crystal, space group, functional, remark, magnetic moment per atom [μB per atom], measured
CuNi6O12, C2/m, DFT-r2SCAN, the magnetic order is undecided, 0.05, -
Nd2Ge2O7, Fd-3m, DFT-r2SCAN, 4f moments left out, 0.00, -
Mg2AsH, I-42d, DFT-r2SCAN, -, 0.00, -
rhombohedral Ge2AsSe2, "R-3m, No. 166", r²SCAN+rVV10, -, 0.00, -
LuAl3S6, R3, DFT-r2SCAN, -, 0.00, -
tetragonal CsAu3In4, "P4/mmm, No. 123", DFT-r2SCAN, -, 0.00, -
As2O2S, P1, r²SCAN+rVV10, -, 0.00, -
CdZnSiTe4, I-4, r²SCANh, -, 0.00, -
monoclinic LuBi3O6, "Pc, No. 7", DFT-r2SCAN, -, 0.00, -
MnCo3, P4/mmm, DFT-r2SCAN, -, 2.26, "Co0.75Mn0.25 (alloy, Fm-3m): saturation moment per atom 0.5 μB (magnetisation)"
TiP2O7, P21/c, r²SCAN+rVV10, -, 0.00, -
cubic LiMg4Cu4Ge4, "P-43m, No. 215", DFT-PBEsol, -, 0.00, -
Ti3MnNi12H4, P4/mmm, DFT-r2SCAN, the magnetic order is undecided, 0.26, -
tetragonal CsAsTe, "P-421c, No. 114", r²SCAN+rVV10, -, 0.00, -
trigonal SrOs2O6, "P-31m, No. 162", DFT-r2SCAN, -, 0.00, -
GaSbO4, P-421m, r²SCAN+rVV10, -, 0.00, -
hexagonal Ba4Al4Ge3Si, "P-6m2, No. 187", r²SCAN+rVV10, -, 0.00, -
trigonal Hf7C5Cl4, "P-3m1, No. 164", DFT-PBEsol, -, 0.00, -
trigonal CaSc3V2Mo2C8, "P3m1, No. 156", DFT-PBEsol, -, 0.00, -
monoclinic NbVO5, "P21/c, No. 14", r²SCAN+U, -, 0.00, -
monoclinic NaCuO2 (sodium cuprate(III)), "C2/m, No. 12", r²SCAN+rVV10, -, 0.00, -
monoclinic MgPa2O6, "C2/c, No. 15", r²SCAN0, -, 0.00, -
orthorhombic CsZnAuTe2, "Cmme, No. 67", DFT-HSE06, -, 0.00, -
pseudowollastonite-type strontium metagermanate, -, DFT-r2SCAN, -, 0.00, -